We ran DFT-r2SCAN on Sc2SbTe [P4/mmm] and found that its average volume per atom is 25.4 Å³ per atom.
We ran DFT-r2SCAN on SrBiVO$_{5}$ [No. 2] and found that its calculated maximum gap around the Fermi energy is 3.171 eV and its calculated ε(lowest unoccupied) − ε(highest occupied) is 3.171 eV.
We ran DFT-HSE06 on Nb$_{4}$CrFeB$_{4}$ [No. 83] and found that its net magnetic moment μ is 0.22 Bohr magnetons per atom.
We ran DFT-r2SCAN on a neutral Y vacancy defect in Y$_{3}$AgIn$_{5}$ [No. 157] (supercell size: 27 atoms) and found that its average outward displacement of the defect's nearest neighbors is -0.050 Å and its largest displacement of a host atom is 0.138 Å.
When the (001) Au$_{5}$Sn$_{4}$ surface [No. 87] (6.1 Å thin film) is calculated with DFT-HSE06 (remark: doubtful: it includes the strain energy of another functional's geometry), the E$_{surf}$ is 0.36 J/m^2.
When La$_{2}$SbSe [No. 166] is calculated with SevenNet-0 (machine-learned potential), the Hill-averaged shear modulus G$_{H}$ is 19.89 GPa, the polycrystalline Young's modulus (Hill) is 53.68 GPa, the elastic tensor component C$_{11}$ is 87.23 GPa, the elastic tensor component C$_{12}$ is 42.16 GPa, the elastic tensor component C$_{13}$ is 51.02 GPa and the elastic tensor component C$_{33}$ is 71.78 GPa.
When W substituting for Pd in Pd [Fm-3m] (1 in 27) is calculated with r²SCAN+SOC, the energy of substitution is -1.28 eV.
When a neutral S vacancy (next to 1 Ga, 1 Mg and 2 Y) in MgYGaS4 [Imma] (28-atom cell) is calculated with DFT-r2SCAN, the photon energy at which the absorption coefficient reaches 10 μm⁻¹ is 2.831 eV, the optical reflectance for 589 nm light is 19.74 %, the real part of the complex refractive index at 589 nm is 2.582, the extinction coefficient k at 589 nm is 0.192, the real part of the complex refractive index at 193 nm is 2.387 and the extinction coefficient k at 193 nm is 1.401.
When neutral H at an interstitial site in La$_{6}$IrP$_{2}$Se$_{3}$ [No. 2] (relative to the pure elements, supercell of 36 atoms) is calculated with DFT-PBEsol, the ΔE$_{f}$ is -0.47 eV.
We ran DFT (LDA) on a nanosheet of MnPSe$_{4}$ [No. 12] (2L) and found that its mean density of states in a window of roughly ±0.2 eV centred on E$_{F}$ is 0.242 states/eV per atom, its spin polarization around the Fermi energy is -1.76 % and its largest on-site spin moment is 2.573 μ_B.
When a Si atom occupying an As lattice site in Cu$_{2}$HfAs$_{2}$ [No. 164] (site fraction 1/18) is calculated with DFT-r2SCAN, the mean density of states in a window of roughly ±0.4 eV centred on E$_{F}$ is 0.149 states/eV per atom.
We ran r²SCAN+rVV10 on CuC4N6 [P42/mnm] and found that its largest on-site spin moment is 0.709 μ_B and its median energy of optical transitions is 6.799 eV. As measured, CuC4N6 (Pnnm) has an ordered moment of 1.05 μB (powder, for Cu).
We ran DFT-HSE06 on a Sb atom occupying a Si lattice site (4-fold site) in Sr$_{2}$Pd$_{4}$ZnSi$_{3}$ [No. 115] (site fraction 1/12) and found that its energy of substitution is -0.69 eV.
When neutral O at an interstitial site in LiLuS$_{2}$ [No. 166] (relative to the pure elements, supercell of 28 atoms) is calculated with DFT-HSE06 (remark: doubtful: it includes the strain energy of another functional's geometry), the ΔE$_{f}$ is -0.61 eV.
We ran MVS on neutral N at an interstitial site in V$_{2}$Pd [No. 129] (supercell size: 24 atoms) and found that its mean density of states in a window of roughly ±0.4 eV centred on E$_{F}$ is 0.773 states/eV per atom.
We ran DFT-r2SCAN on neutral B at an interstitial site in Sr$_{3}$Au$_{9}$Ag$_{2}$ [No. 12] (relative to the pure elements, supercell of 28 atoms) (remark: doubtful) and found that its ΔE$_{f}$ is 1.68 eV.